Simulation summary

When Mo4S3Se5 (Pm) is calculated with DFT-LDA, the calculated width of the largest electronic gap close to E_F is 0.697 eV and the calculated E_LUMO − E_HOMO is 0.697 eV.

When Pb substituting for Al (site 2 of 4) in InAl2N3 (P3m1) (6.25% Pb) is calculated with DFT-LDA, the calculated width of the largest electronic gap close to E_F is 0.393 eV and the calculated E_LUMO − E_HOMO is 0.000 eV.

We ran HSE06 hybrid DFT on a neutral Se vacancy in 2H-WSe2 (P63/mmc) (24-atom cell) and found that its calculated width of the largest electronic gap close to E_F is 1.037 eV and its calculated E_LUMO − E_HOMO is 1.037 eV. Measurements on undoped WSe2 (P63/mmc) find a band gap of 1.23 eV.

When GeSi₂N₄ (Pm, monoclinic) is calculated with HSE06@PBE, the calculated width of the largest electronic gap close to E_F is 5.065 eV and the calculated E_LUMO − E_HOMO is 5.065 eV.